Computed values

According to hybrid DFT (HSE06), tetragonal PbTiO3 [P4mm] (at 12 GPa) has a calculated energy band gap of 2.66 eV.
According to PBEsol+D3, the potassium zinc phosphide KZnP [P6$_{3}$/mmc, hexagonal] has a calculated energy band gap of 0.97 eV.
According to hybrid DFT (HSE06), the gallium aluminum phosphide Ga$_{2}$AlP$_{3}$ [I$\bar{4}$m2, tetragonal] (cell parameters taken from In$_{2}$AlP$_{3}$) has a calculated energy band gap of 1.85 eV.
According to SCAN, Pb2CdS2Se [P-3m1] has a calculated energy band gap of 0.75 eV.
At the HSEsol level, half-Heusler YNiSb (+3.6% biaxial strain parallel to (001)) shows a calculated energy band gap of 0.22 eV.
At the DFT-PBEsol level, PtGe [P63/mmc] (on the lattice of PtSn) shows a calculated energy band gap of 0.00 eV. As measured, unstrained PtGe (B31, Pnma) has a band gap of 0 eV (a metal, no gap).
According to DFT (LDA), ordered GeS$_{0.5}$Te$_{0.5}$ [R3m, rhombohedral] (+1.5% (0001) biaxial strain, out-of-plane dimension fixed) has a calculated energy band gap of 0.43 eV.
At the HSE06@PBE level, ZnCO$_{3}$ [R$\bar{3}$c, rhombohedral] (cell parameters taken from CdCO$_{3}$) shows a calculated energy band gap of 4.33 eV.
At the HSE06@PBE level, rock-salt NaCl [Fm-3m] shows a calculated energy band gap of 6.49 eV. When it is measured, the band gap is 9.0 eV.
At the DFT-PBEsol level, A7 Sb (-1% biaxial strain parallel to (10$\bar{1}$0)) shows a calculated energy band gap of 0.00 eV. In experiments on unstrained Sb (amorphous), the band gap is 0.1 eV.
At the hybrid DFT (HSE06) level, cubic RhNaK₂F₆ [Fm3̄m] shows a calculated energy band gap of 4.55 eV.
According to MS2, the yttrium magnesium boride Y$_{2}$MgB$_{6}$ [R$\bar{3}$m, rhombohedral] has a calculated energy band gap of 0.00 eV.
At the MS2 level, TiSiC$_{2}$ [P3m1, trigonal] (+2.25% strain along [11$\bar{2}$0], no Poisson relaxation) (remark: doubtful: the k-points may have missed a band edge, or a crossing of bands) shows a calculated energy band gap of 1.28 eV.
At the HSE06@PBE level, Ba$_{2}$NBr [C2/m, monoclinic] shows a calculated energy band gap of 1.98 eV.
According to GLLB-SC, anatase TiO$_{2}$ has a calculated energy band gap of 4.28 eV. Experimentally, it has a band gap of 3.2 eV (anatase, bulk value).
According to DFT (r2SCAN), B2AsSb [R3m] has a calculated energy band gap of 0.83 eV.
At the hybrid DFT (HSE06) level, ordered In$_{0.5}$Ga$_{0.5}$As [R3m, rhombohedral] (cell parameters taken from InGaP$_{2}$) shows a calculated energy band gap of 1.10 eV. Experiment gives In0.5Ga0.5As (alloy, F-43m) a band gap of 0.72 eV (polycrystal, 300 K, direct, n = 5e16 to 2.5e18 cm-3, photoconductivity).
According to PBE0@PBE, ZnGeN2 [R-3m] has a calculated energy band gap of 2.53 eV. As measured, ZnGeN2 (Pna21) has a band gap of 3.2 eV.
According to DFT (LDA), the calcium magnesium arsenide CaMg$_{2}$As$_{2}$ [P$\bar{3}$m1, trigonal] has a calculated energy band gap of 1.07 eV.
At the WC level, TaSiC$_{2}$ [R3m, rhombohedral] shows a calculated energy band gap of 0.00 eV.
According to HSEsol, marcasite-type FeSe$_{2}$ [Pnnm, orthorhombic] (+2% strain applied along the [001] axis) has a calculated energy band gap of 1.56 eV. In experiments on unstrained FeSe2 (Pnnm), the band gap is 0.9 eV.
At the DFT (LDA) level, WMoGe [P3m1] shows a calculated energy band gap of 0.00 eV.
At the WC level, ordered CdTe$_{0.5}$S$_{0.5}$ [P$\bar{4}$m2, tetragonal] shows a calculated energy band gap of 0.41 eV.
According to DFT (LDA), wurtzite GaP [P6$_{3}$mc, hexagonal] has a calculated energy band gap of 1.22 eV. Experiment gives GaP (P63mc) a band gap of 2.19 eV (nanostructure, film, 10 K, photoluminescence excitation).